DFT results

compound	symmetry	theory	remark	result	observed
YBe[BO3(OH)](OH)	P21	r2SCAN+rVV10	-	formation enthalpy -2.6 eV atom⁻¹	-
Ba2NiSbO6	#166	r²SCAN	-	calculated E_gap 1.2 eV	-
Na3SiB3O8	P-4	r²SCAN	-	bulk modulus K 129 GPa	-
SrVO3	P4mm	HSE06	-	cell volume per atom 12 Å³/atom	SrVO3 (Pm-3m): volume = 11.32 Å³/atom (diffraction)
CrTh2N4 (chromium thorium nitride)	#139	GGA-PBEsol	-	cell volume per atom 13 Å³/atom	-
Sn2SiO6	#182	r2SCAN+rVV10	-	calculated E_g (direct) 1.84 eV	-
TbTiVN4 (terbium titanium vanadium nitride)	#33	r2SCAN+rVV10	4f moments left out	magnetic moment 0.0 μ_B/atom	-
Mn3AlC2	P63/mmc	r²SCAN	-	formation enthalpy -0.1 eV atom⁻¹	-
Lu2RuO6 (lutetium ruthenium oxide)	#139	r²SCAN	the magnetic order is undecided	maximum local magnetic moment 0.54 μB; saturation magnetization 0.00 T; abs((N_↑ − N_↓)/(N_↑ + N_↓)) at E_F 0.00 %; energy of the lowest non-ferromagnetic order relative to the ferromagnetic state -2 meV per magnetic atom	-
Pt3Se2	P21/c	r2SCAN+rVV10	-	density ρ 13.57 g/cm3; energy relative to the most stable decomposition products 35 meV/atom; atomization energy per atom 5.05 eV atom⁻¹; density of states at the Fermi energy 0.33 per eV per atom	-
SrS3O9	#5	derived from DFT (r2SCAN)	-	E_g (r2SCAN starting point of G0W0) 2.87 eV	-
TaNiP (tantalum nickel phosphide)	#189	r²SCAN	-	density ρ 11.66 g/cm3; energy relative to the most stable decomposition products 73 meV/atom; atomization energy per atom 6.07 eV atom⁻¹; density of states at the Fermi energy 0.44 per eV per atom	-